Computed values

When rhombohedral Mn₃TeO₆ (R3) is calculated with PET-OMat-S (machine-learned potential), the mean atomic volume is 12.2 A^3/atom. In experiments on Mn3TeO6 (R-3), the volume is 12.11 Å³/atom (293 K, diffraction). When orthorhombic Ti₂SiGe (Pmmm) is calculated with MACE-MPA-0 (machine-learned potential), the G_VRH is 35.91 GPa and the isotropic Young's modulus in the Voigt–Reuss–Hill (VRH) scheme is 97.50 GPa. When lonsdaleite (C) is calculated with GGA-PBEsol (remark: without LO-TO splitting), the highest Γ-point phonon frequency is 1310 1/cm. Measurements on C (diamond, Fd-3m) find a highest zone-centre phonon of 1332 cm⁻¹ (single crystal, Raman). When AuCrTe2 (P-3m1) is calculated with GGA-PBEsol, the magnetic moment per atom is 0.79 μB/atom. When monoclinic TiPtTe₄ (P2/m) is calculated with rev-vdW-DF2, the electronic density of states near the Fermi level (within about 0.2 eV) is 0.615 states/eV per atom. When orthorhombic Y₃TaO₇ (Cmme) is calculated with GGA-PBEsol, the calculated band gap is 2.00 eV. We ran GGA-PBE on tetragonal CuTaCo₂ (P4/mmm) and found that its magnetic moment per atom is 0.06 μB/atom. When monoclinic SnSiO₄ (P2₁) is calculated with r2SCAN0, the calculated band gap is 6.09 eV. We ran GGA-PBEsol on monoclinic Sn₇S₂Se₅ (C2/m) and found that its ρ is 6.014 g/cc, its mean nearest-neighbour distance is 2.912 Å, its cell parameter a is 18.13 Å, its b-axis length is 4.164 Å, its unit-cell edge length c is 10.18 Å and its β angle of the conventional unit cell is 112.0 degrees. We ran RPBE on a two-dimensional structure of Ge₂SSe₃ and found that its electron affinity χ is 5.51 eV. We ran GGA-PBEsol on orthorhombic Si₃GeSn₂ (Imm2) (-2% uniaxial deformation along [010]) and found that its strain energy per atom is 3.656 meV atom⁻¹ and its σ (uniaxial, tension positive) is -2.301 GPa. We ran SCAN on AuB3P3 (Pm) and found that its electronic density of states near the Fermi level (within about 0.2 eV) is 0.154 states/eV per atom. We ran HSE on cubic perovskite PbTiO₃ (relaxed from Pm-3m) and found that its calculated lowest direct band-gap energy E_dir is 2.730 eV. When In2Ga2Al3As7 (I-4m2) is calculated with GGA-PBEsol, the formation energy from the elements is -0.32 eV atom⁻¹. When cubic perovskite BaRuO3 (Pm-3m) is calculated with GGA-PBE, the ρ is 7.118 g/cc, the mean nearest-neighbour distance is 2.197 Å, the cell parameter a is 4.058 Å and the Ba-site bond length averaged over the 12 nearest neighbours is 2.869 Å. In the lab, it shows a = 4.006 Å (powder X-ray diffraction). When orthorhombic PdAuSn₄Sb₄ (C222) is calculated with MACE-MPA-0 (machine-learned potential), the wavenumber of the lowest-lying optical phonon at the Brillouin zone centre (negative if imaginary) is 19.51 1/cm. When trigonal MnFeTe₂ (P-3m1) is calculated with DFT-LDA, the magnetic moment per atom is 1.20 μB/atom. We ran GGA-PBE on beta-Si₃N₄ (starting from the P63 structure) and found that its ρ is 3.130 g/cc, its mean nearest-neighbour distance is 1.745 Å, its cell parameter a is 7.664 Å, its unit-cell edge length c is 2.926 Å and its min. NN distance for Si is 1.743 Å. Experiment gives it a density of 3200 kg/m³, or 3.2 g/cm³ (β) and a = 7.595 Å (β). When orthorhombic Ti₂TaMoSi₄ (Pmm2) is calculated with GGA-PBE, the formation energy from the elements is -0.38 eV atom⁻¹. We ran r²SCAN on γ-Nb4N3 (I4/mmm) (+2.4% shear strain between [110] and [001]) and found that its electronic density of states near the Fermi level (within about 0.2 eV) is 0.372 states/eV per atom. We ran PET-MAD-S 1.6 (machine-learned potential) on Ta2Nb4AsP5 (Cm) (+1% uniaxial strain along [001]) and found that its mean atomic volume is 16.2 A^3/atom. When tetragonal Nb₄TaN₅ (I4/mmm) is calculated with PET-OMat-S (machine-learned potential), the formation energy from the elements is -0.96 eV atom⁻¹. We ran GFN1-xTB (tight binding) on W4Se7Te (P3m1) (-1% biaxial strain in the (0001) plane) and found that its strain energy per atom is 2.412 meV atom⁻¹ and its avg. in-plane stress (+ = tension) is -2.099 GPa. When a sheet of CoNbSe4 is calculated with GGA-PBEsol, the work function is 4.76 eV.